RbTlS in #160, radium replacing rubidium, site fraction 1/12 | HISS | theoretical max. energy gap near E_F 1.526 eV | M_tot per cell 1 Bohr magnetons | largest single-site spin moment (m_max) 0.092 Bohr magnetons
silver tetracyanoborate in #215, chlorine replacing carbon, 6.25% Cl-doped | PBEsol (remark: doubtful) | theoretical max. energy gap near E_F 1.652 eV
Ga6AlN7 in #8, neutral gallium on the nitrogen site (site 2 of 7), supercell size: 28 atoms | HSE06 (remark: doubtful: the moment doesn't fit the electron count, so bands are partly filled on this k-mesh) | theoretical max. energy gap near E_F 1.363 eV | theoretical HOMO-LUMO gap 0.000 eV | M_tot per cell 1 Bohr magnetons | largest single-site spin moment (m_max) 0.167 Bohr magnetons
Cs2MoCl4I2 in #139, neutral vacancy on the cesium sublattice, supercell size: 36 atoms | r2SCAN | theoretical max. energy gap near E_F 0.578 eV | theoretical HOMO-LUMO gap 0.000 eV
KLa2TaO6 in #146 | HSE06 | theoretical max. energy gap near E_F 5.220 eV | theoretical HOMO-LUMO gap 5.220 eV
scheelite-type calcium molybdenum oxide | vdW-DF3-opt1 | theoretical max. energy gap near E_F 3.318 eV | theoretical HOMO-LUMO gap 3.318 eV [expt.: band gap = 4.5 eV (tetragonal scheelite, single crystal, optical absorption)]
WSTe, neutral vacancy on the tungsten sublattice (12-fold site) in a sheet, supercell size: 36 atoms | HSE06 | theoretical max. energy gap near E_F 0.638 eV | theoretical HOMO-LUMO gap 0.638 eV
InAl6Sb7 in R3m, neutral Al vacancy (site 6 of 6), 42-atom cell | PBEsol (remark: doubtful: the moment doesn't fit the electron count, so bands are partly filled on this k-mesh) | theoretical max. energy gap near E_F 0.418 eV | theoretical HOMO-LUMO gap 0.000 eV
vanadium(II) selenide in #63 | TM | theoretical max. energy gap near E_F 0.718 eV | theoretical HOMO-LUMO gap 0.718 eV
MgCu2SnSe4 in #121 | HSE06 (remark: doubtful) | theoretical max. energy gap near E_F 0.974 eV
cubic indium digermanate | ωB97X | theoretical max. energy gap near E_F 8.163 eV | theoretical HOMO-LUMO gap 8.163 eV [expt.: In2Ge2O7 (C2/m): band gap = 4.43 eV]
LaRhC2 in P41 | HSE06 | theoretical max. energy gap near E_F 0.227 eV | theoretical HOMO-LUMO gap 0.227 eV
AgNCO in #63, silicon replacing oxygen, 12.5% Si-doped | HSE06 | theoretical max. energy gap near E_F 0.891 eV | theoretical HOMO-LUMO gap 0.790 eV | M_tot per cell 2 Bohr magnetons | largest single-site spin moment (m_max) 0.182 Bohr magnetons [expt.: undoped AgNCO (Cmcm): optical gap = 4.0 eV (optical)]
MgVO3 in #63 | PBE0 | theoretical max. energy gap near E_F 4.810 eV | theoretical HOMO-LUMO gap 4.810 eV | largest single-site spin moment (m_max) 0.782 Bohr magnetons
BaSc2O4 in #141 | PBEsol | theoretical max. energy gap near E_F 3.126 eV | theoretical HOMO-LUMO gap 3.126 eV
GaAl2P3 in #156, germanium replacing gallium (site 2 of 2), site fraction 1/8 | r2SCAN (remark: doubtful: the moment doesn't fit the electron count, so bands are partly filled on this k-mesh) | theoretical max. energy gap near E_F 1.012 eV | theoretical HOMO-LUMO gap 0.000 eV
BeCd4Te5 in #44, neutral vacancy on the tellurium sublattice (next to 1 Be), supercell size: 30 atoms | LDA | theoretical max. energy gap near E_F 1.024 eV | theoretical HOMO-LUMO gap 1.024 eV
In3GaAl4P8 in #156, neutral gallium on the indium site (site 1 of 3), supercell size: 48 atoms | DSH | theoretical max. energy gap near E_F 1.951 eV | theoretical HOMO-LUMO gap 1.951 eV
molybdenum trichloride oxide in #14, tantalum replacing molybdenum, site fraction 1/8 | LDA (remark: doubtful) | theoretical max. energy gap near E_F 1.386 eV
indium gallium zinc oxide in #160, hydrogen replacing gallium, site fraction 1/4 | mBEEF | theoretical max. energy gap near E_F 1.926 eV | theoretical HOMO-LUMO gap 0.000 eV [expt.: undoped InGaZnO4 (R-3m): band gap = 3.27 eV (powder, optical gap)]
AgGeAsO5 in C2/c | TASK | theoretical max. energy gap near E_F 1.642 eV | theoretical HOMO-LUMO gap 1.642 eV
Zr3GeO8 in #121 | M06-SX | theoretical max. energy gap near E_F 6.357 eV | theoretical HOMO-LUMO gap 6.357 eV
NaLiTe in #189, iodine replacing tellurium (next to 6 Li and 3 Na), site fraction 1/9 | PBEsol | theoretical max. energy gap near E_F 1.897 eV | theoretical HOMO-LUMO gap 0.000 eV
Ga2S2Te in I41md, Re substituting for Ga, 1 in 16 | PBEsol (remark: doubtful) | theoretical max. energy gap near E_F 0.742 eV
rubidium magnesium trichloride in #194 | HSE06 | theoretical max. energy gap near E_F 6.326 eV | theoretical HOMO-LUMO gap 6.326 eV
Cs2Hg3Se4 in #12, neutral native cesium interstitial, supercell size: 36 atoms | HSE06 | theoretical max. energy gap near E_F 1.110 eV | theoretical HOMO-LUMO gap 0.248 eV | M_tot per cell 1 Bohr magnetons | largest single-site spin moment (m_max) 0.206 Bohr magnetons [expt.: undoped Cs2Hg3Se4 (Ibam): band gap = 2.6 eV]
SrAl4O7 in C2/c, K substituting for Sr, 1 in 4 | HSE06 | theoretical max. energy gap near E_F 4.341 eV | theoretical HOMO-LUMO gap 1.409 eV | M_tot per cell 1 Bohr magnetons | largest single-site spin moment (m_max) 0.503 Bohr magnetons [expt.: SrAl4O7 (C2/c): optical gap = 5.11 eV (powder, doped with 15% Dy3+, combustion synthesis, UV absorption)]
BaZrAs2O8 in #12, yttrium replacing barium, site fraction 1/4 | HSE06 | theoretical max. energy gap near E_F 5.218 eV | theoretical HOMO-LUMO gap 0.000 eV
α-copper(II) orthovanadate | r²SCAN0 | theoretical max. energy gap near E_F 4.200 eV | theoretical HOMO-LUMO gap 4.200 eV | largest single-site spin moment (m_max) 0.784 Bohr magnetons [expt.: band gap = 2.18 eV (powder, diffuse reflectance)]
ilmenite-type zinc metasilicate in #148, gallium replacing zinc, site fraction 1/8 | DD-r²SCANH | theoretical max. energy gap near E_F 4.131 eV | theoretical HOMO-LUMO gap 2.329 eV | M_tot per cell 1 Bohr magnetons | largest single-site spin moment (m_max) 0.256 Bohr magnetons
SnGeSi2O8 in #10, neutral vacancy on the oxygen sublattice (next to 2 Si), supercell size: 48 atoms | r²SCAN+rVV10 | theoretical max. energy gap near E_F 3.527 eV | theoretical HOMO-LUMO gap 3.527 eV
SrFeO6I in #149 | r2SCAN (remark: not the ground state) | theoretical max. energy gap near E_F 1.232 eV | theoretical HOMO-LUMO gap 1.232 eV